Calculated properties

Crystal, Symmetry, Case, Method, Remark, Result, lab value
CaTiCl6, "R-3, rhombohedral", -, r²SCAN, -, bulk modulus 21 GPa, -
titanium(IV) carbide (TiC), "P-6m2, hexagonal", -, HISS, -, volume 10.5 Å³/atom, TiC (Fm-3m): volume = 10.13 Å³/atom (diffraction)
Ge4Si3C, R3m, "+3% biaxial strain in the (11-20) plane, other dimensions held", GGA-PBEsol, -, calculated band gap 0.00 eV, -
MnNiV2O7, "C2, monoclinic", under uniaxial strain of -3% in the [001] direction, MACE-MPA-0 (machine-learned potential), not the ground state, "energy relative to the unstrained cell 3.693 meV/atom; uniaxial stress, positive in tension -2.965 GPa", -
BaYCu2Ge2, "P-3m1, trigonal", -, r²SCAN, -, volume 22.2 Å³/atom, -
Hf2PtNiSi2, "R3m, rhombohedral", -, LAK, -, formation energy -0.88 eV/atom, -
Nb3Al4, "I4/mmm, tetragonal", -, TASK, -, density of states within about 0.2 eV of the Fermi level 0.597 states/eV per atom, -
thortveitite-type indium pyrosilicate, -, external pressure of 10 GPa, r²SCAN, -, median energy of the optical transitions 12.11 eV, -
PbSn4HgSe6, P2/m, -, optB88-vdW, -, density of states within about 0.4 eV of the Fermi level 0.149 states/eV per atom, -
TiTa2Fe3, "P4/mmm, tetragonal", -, MACE-MPA-0 (machine-learned potential), -, volume 13.9 Å³/atom, -
K3SeO4F, "P-43m, cubic", -, r²SCAN, -, electron effective mass 0.63 m_e, -
post-aragonite strontium carbonate, -, -, MACE-MPA-0 (machine-learned potential), -, volume 12.3 Å³/atom, SrCO3 (Pnma): volume = 12.84 Å³/atom (diffraction)